Calculated properties

1. Au4Ag, (001)-oriented film, about 7 Å thick ({110} on the underlying cubic axes): r2SCAN average DOS within approximately ±0.2 eV of the Fermi level 0.248 states/eV per atom
2. α-Sr2VO4(001) surface, 6.3 Å film: PBEsol average DOS within approximately ±0.2 eV of the Fermi level 0.391 states/eV per atom, spin polarisation of the electronic states near the Fermi level 83.50 %, largest on-site spin moment 0.683 Bohr magnetons
3. ordered In0.8Ga0.2P (space group R3m, No. 160): r2SCAN conduction-band effective mass 0.10 m₀
4. ordered Sr0.5Ca0.5Br0.5Cl1.5 (space group R3m, No. 160): rev-vdW-DF2 directionally averaged hole effective mass (harmonic mean) 1.034 m₀
5. In3SbS4 (space group I-43m, No. 217): AM05 (remark: doubtful: the gap is so narrow that the bands may be inverted) directionally averaged hole effective mass (harmonic mean) 0.407 m₀
6. CoSbO4 (space group Imma): PBEsol cell parameter a 5.646 Å, lattice constant b 6.241 Å, unit-cell edge length c 8.224 Å, calculated density 5.609 g/cm^3, mean nearest-neighbour distance 1.926 Å, smallest interatomic separation 1.902 Å
7. ordered MgSn0.5Si0.5N2(100) surface (space group I-4, No. 82), 4.7 Å film: LDA (remark: doubtful: it includes the strain energy of another functional's geometry) surface energy γ 1.90 J/m2
8. W5Re2 (space group C2/m, No. 12): EAM (force field) bulk modulus 427 GPa
9. ordered Sn0.5Ge0.5SSe (space group Pm, No. 6), two-dimensional crystal, 3 layers: vdW-DF-cx (remark: doubtful) electron affinity (EA) 5.54 eV
10. Sr2AgAuBi2(11-20) surface (space group P-6m2, No. 187), 4.9 Å film: HSE06+D3(BJ) computed Eg^dir 1.156 eV
11. MnP-type PdSi (space group Pnma, No. 62), neutral palladium vacancy (VPd), 32-atom cell: PBEsol mean outward relaxation of the nearest neighbours around the defect -0.087 Å, maximum host-atom displacement Δr_max 0.193 Å
12. Al4Hf2C5 (space group C2/m, No. 12): LAK average DOS within approximately ±0.4 eV of the Fermi level 0.128 states/eV per atom
13. Li4PH (space group C2/c, No. 15), neutral lithium vacancy (VLi), 24-atom cell: PBEsol maximum host-atom displacement Δr_max 1.046 Å
14. CoAuSi2 (space group Pmn21, No. 31): PET-OMat-S (machine-learned potential) bulk modulus 144 GPa
15. ordered Ge0.375Si0.625 (space group Cmm2, No. 35), neutral germanium vacancy (VGe) (next to 1 Ge and 3 Si), 32-atom cell, Ge-rich: r2SCAN formation enthalpy 3.66 eV
16. Hf3MoN4 (space group Pmn21, No. 31): LDA enthalpy of formation -1.57 eV/atom
17. In3AlGa2Zn3O12 (space group Cm, No. 8): PBEsol enthalpy of formation -1.87 eV/atom
18. half-Heusler MgAgSb, sulfur substituting for antimony (SSb), 1 in 8: LDA average DOS within approximately ±0.4 eV of the Fermi level 0.187 states/eV per atom
19. Cu2CoSnS4 (space group I-42m, No. 121), neutral tin self-interstitial (Sn_i), 32-atom cell: LDA+U (remark: doubtful: the moment doesn't fit the electron count, so bands are partly filled on this k-mesh) net spin magnetic moment per cell 1.222 Bohr magnetons, largest on-site spin moment 2.110 Bohr magnetons
20. ordered W0.25Mo0.75 (space group P2/m, No. 10): MACE-MPA-0 (machine-learned potential) V/N 15.8 Å^3/atom
21. SrTiO3 (space group Pm, No. 6), bismuth substituting for titanium (BiTi), 1 in 6: HSE03 computed widest band gap in the vicinity of the Fermi level 1.310 eV, computed energy separation between the highest filled and lowest empty states 0.688 eV, net spin magnetic moment per cell 1 Bohr magnetons, largest on-site spin moment 0.150 Bohr magnetons; vs experiment: undoped SrTiO3 (Pm-3m): band gap = 3.2 eV (powder, photoelectrochemical photocurrent spectrum)
22. Al4N3P(11-20) surface (space group P3m1, No. 156), 6.5 Å film: LDA electron affinity (EA) 3.53 eV
23. TiReSi(10-10) surface (space group P-62m, No. 189), 7.8 Å film: PBE electron work function 4.29 eV
24. Pd12ZrGe2Si3 (space group P-6, No. 174): PBE V/N 15.3 Å^3/atom